Calculated properties

WC gives tetragonal ordered MgS0.5Se0.5 in P-4m2 (uniaxial strain ∥ [001]: -2.4%) a theoretical minimum direct band gap of 2.739 eV.
DSH predicts that trigonal ordered Zn0.25Cd0.75S0.75Se0.25 in P3m1 (pressurized to 1 GPa) has a theoretical minimum direct band gap of 2.270 eV.
optB86b-vdW predicts that tetragonal hafnium thorium chloride (HfThCl8) in I-4m2 ((110) plane strained biaxially by +1.5%) has a theoretical minimum direct band gap of 3.382 eV.
DD-RSH-CAM gives GaAl3PAs3 in Pm a theoretical minimum direct band gap of 2.109 eV.
r2SCAN+D3(BJ) gives trigonal AlGaBAs3 in P3m1 a theoretical minimum direct band gap of 0.563 eV.
r2SCAN meta-GGA gives tetragonal lithium barium titanium oxide (Li2BaTiO4) in I-42m a theoretical minimum direct band gap of 5.258 eV.
MS2 predicts that trigonal CoSrO6Br in P312 (keeping the SrCoO6I lattice) has a theoretical minimum direct band gap of 1.428 eV.
HSE06+D3 gives orthorhombic SiHF3 in Cmc2_1 (pressurized to 1.5 GPa) a theoretical minimum direct band gap of 10.16 eV.
HSE06 hybrid DFT gives Cs3RbBr4 in Cmmm a theoretical minimum direct band gap of 5.419 eV.
HSE06 hybrid DFT predicts that NaCu2VSe4 in P-42m has a theoretical minimum direct band gap of 1.854 eV.
WC gives rock-salt SrO in Fm-3m a theoretical minimum direct band gap of 3.263 eV. In experiments on it, the smallest direct gap is 5.79 eV (at X, at an unstated temperature, by optical measurements, on a single crystal).
HISS+SOC predicts that rhombohedral BiSrRaAsO6 in R3 has a theoretical minimum direct band gap of 4.092 eV.